Rb$_2$K$_2$AuBr$_2$Cl in P2/m, #10, +3.6% biaxial strain in the (001) plane / revPBE0 / computed band gap: 4.62 eV
K2ScInO4 in P-6m2, +2% biaxial strain in the (0001) plane / CAM-B3LYP / computed band gap: 6.78 eV
Mn$_6$NiBi$_2$ in P$\bar{6}$2m, #189 / rev-vdW-DF2 / computed band gap: 0.00 eV
Zr3GeO8 in I-42m, at 1.5 GPa / HSE12 / computed band gap: 6.28 eV
KSbI$_4$ in C2/m, #12, -0.75% biaxial strain in the (100) plane / DD-RSH-CAM / computed band gap: 2.61 eV
germanium(II) sulfide in Amm2, #38, on the lattice of SnS / rev-vdW-DF2 / computed band gap: 0.20 eV; vs experiment: unstrained GeS (orthorhombic layered, Pnma): band gap 1.69 eV (80 K, optical absorption)
RbZnInCl$_6$ in P312, #149 / GW (G0W0@r²SCAN) / computed band gap: 6.52 eV
HfCuGa in Pnma, #62 / DFT-r2SCAN / computed band gap: 0.00 eV